* Ti2SSe3, sheet, +1.5% uniaxial strain in its plane, at right angles to a shortest lattice vector, other dimensions held: LDA (remark: doubtful) N(E) within ~0.2 eV of E_F 0.236 states/eV per atom
* Sr2FeWO6 [Fm-3m]: r²SCAN N(E) within ~0.2 eV of E_F 0.181 states/eV per atom, DOS spin polarization near E_F -100 %, largest atomic spin magnetic moment 3.839 Bohr magnetons [measured: Sr2FeWO6 (P21/c): ordered moment 3.86 μB (for Fe, 10 K, neutron powder diffraction)]
* trigonal SnReS2Se2 [P3m1, #156]: LDA N(E) within ~0.2 eV of E_F 0.544 states/eV per atom, DOS spin polarization near E_F 27.49 %, largest atomic spin magnetic moment 0.625 Bohr magnetons
* rhombohedral CoPd [R-3m, #166]: PBE N(E) within ~0.2 eV of E_F 1.165 states/eV per atom, average v_F 3.389 10⁵ m/s, DOS spin polarization near E_F -75.61 %, largest atomic spin magnetic moment 1.924 Bohr magnetons [measured: CoPd (phase not stated): ordered moment 2 μB (for Co, neutron diffraction)]
* orthorhombic ordered W1.5Mo0.5Ru [Amm2, #38]: LDA (VWN) N(E) within ~0.2 eV of E_F 0.824 states/eV per atom
* BaAl4 [I4/mmm], +0.75% uniaxial strain along [001]: PBEsol N(E) within ~0.2 eV of E_F 0.271 states/eV per atom, strain energy E_s 0.345 meV per atom, σ_uniaxial (tensile > 0) 0.682 GPa
* monoclinic LiNiO2 [C2/m, #12]: PBEsol (remark: doubtful) N(E) within ~0.2 eV of E_F 0.264 states/eV per atom, DOS spin polarization near E_F 97.34 %
* hexagonal AgPtAu2 [P-6m2, #187]: r²SCAN N(E) within ~0.2 eV of E_F 0.344 states/eV per atom
* tetragonal K2MnCoF6 [P4/mmm, #123], +0.8% uniaxial deformation along [100]: PBEsol (remark: not the ground state) N(E) within ~0.2 eV of E_F 0.548 states/eV per atom, DOS spin polarization near E_F -71.58 %, largest atomic spin magnetic moment 3.979 Bohr magnetons, strain energy E_s 0.248 meV per atom, σ_uniaxial (tensile > 0) 0.635 GPa
* cubic CeLaRu4 [F-43m, #216], at 4 GPa: PBE (remark: doubtful) N(E) within ~0.2 eV of E_F 0.957 states/eV per atom
* trigonal Tl2MnCoBr6 [P-3m1, #164], +2.25% equibiaxial strain in (0001), other strain components zero: PBE N(E) within ~0.2 eV of E_F 0.683 states/eV per atom, largest atomic spin magnetic moment 4.255 Bohr magnetons, strain energy E_s 2.087 meV per atom, average in-plane stress (tensile positive) 0.494 GPa
* monoclinic ordered PdGe0.25Si0.75 [Pm, #6]: PW91 N(E) within ~0.2 eV of E_F 0.299 states/eV per atom